Compound & Symmetry & Case & experiment & Method & Remark & Result \\
\hline
BiOS & I4/mmm & (112) surface & - & r2SCAN+rVV10 & - & surface energy 0.65 J/m2 \\
Mg2ZrCu & P4/mmm & - & - & r2SCAN & - & shear modulus 37 GPa; Young's modulus 94 GPa \\
SnCa$_{2}$S$_{4}$ & Cmmm & - & SnCa2S4 (orthorhombic): band gap 2.32 eV & HSE06 & - & computed least direct gap 2.06 eV; computed band gap with spin-orbit coupling 2.05 eV \\
ScBi$_{3}$O$_{6}$ & R$\bar{3}$ & - & - & the study of doping limits (r2SCAN, against HSE06's band edges) & - & n-type doping limit below the conduction-band bottom 1.36 eV \\
Zr2GaC & P63/mmc & dilute Cr solute & - & LDA & - & heat of solution of Cr on Zr's site 1.01 eV; heat of solution of Cr on Zr's site at saturation 1.01 eV; change of volume by one atom of Cr on Zr's site -10.4 Å³ \\
C15 LaNi2 & Fd-3m & - & - & RPBE & +0.97 eV on another face & adsorption energy of C by RPBE 1.33 eV \\
AlScN$_{2}$ & Pmc2$_{1}$ & (010)-oriented surface & - & r2SCAN & - & surface energy 1.83 J/m2 \\
Ti$_{2}$MgN$_{3}$ & Pnma & - & - & r2SCAN & - & shear modulus 197 GPa; Young's modulus 463 GPa \\
arsenopyrite iron sulfarsenide & - & - & volume 14.62 Å³/atom (diffraction) & r2SCAN & - & volume 14.2 Å³/atom \\
NbB$_{3}$ & C2/c & - & - & r2SCAN+rVV10 & - & volume 8.6 Å³/atom \\
vivianite-type Ni$_{3}$(PO$_{4}$)$_{2}$·8H$_{2}$O & - & scheme: MBD-FI, parts: layers & - & HSE06 without dispersion (on r2SCAN+U+rVV10's structures) & - & exfoliation energy in HSE06 without a dispersion term 27.7 meV/Å² \\
NaSi2N3 & Cmc21 & - & - & HSE06 & - & computed least direct gap 5.89 eV \\
C15 Ir$_{2}$Th & - & (100)-oriented surface & - & the study of adsorption in BEEF-vdW (on RPBE's structures) & - & spread of the adsorption energy of O over BEEF-vdW's ensemble 0.53 eV; spread of the adsorption energy of CO over BEEF-vdW's ensemble 0.19 eV; spread of the adsorption energy of O less that of CO over BEEF-vdW's ensemble 0.49 eV \\
Cd$_{3}$PdRb & Imma & - & - & r2SCAN & - & density 6.09 g/cm³; energy above competing phases 33 meV/atom; cohesive energy 1.81 eV/atom; states at Fermi level 0.42 per eV per atom \\
Ag$_{2}$BaGe$_{2}$ & I4/mmm & - & - & LDA & - & magnetic moment 0.00 μB/atom \\
magnesium chromate(VI) (MgCrO$_{4}$) & Cmcm & (011)-oriented surface, spin polarization neglected & - & r2SCAN & - & surface energy 0.55 J/m2 \\
pyrite-type palladium diarsenide & - & - & volume 17.81 Å³/atom (diffraction) & r2SCAN & - & volume 18.3 Å³/atom \\
SnTeS & P2$_{1}$/c & - & - & r2SCAN+rVV10 & - & shear modulus 8 GPa; Young's modulus 20 GPa \\
GeAsSe & Pnna & - & - & HSE06 & - & computed band gap 2.27 eV \\
HgAgS & C2/m & - & - & HSE06 & - & volume 26.0 Å³/atom \\
Nb5Se4 & I4/m & (120) surface & - & r2SCAN & perhaps lowered by a distortion & surface energy 0.73 J/m2 \\
Bi$_{2}$Pb$_{2}$S$_{5}$ & Pnma & - & - & r2SCAN+rVV10 & - & formation energy -0.53 eV/atom \\
Y6Bi17NiO36 & P1 & (110) surface & - & r2SCAN & perhaps lowered by a distortion & surface energy 0.46 J/m2 \\
carbonyl azide (CON$_{6}$) & Pnma & - & volume 13.58 Å³/atom (150 K, diffraction) & r2SCAN+rVV10 & - & volume 12.8 Å³/atom \\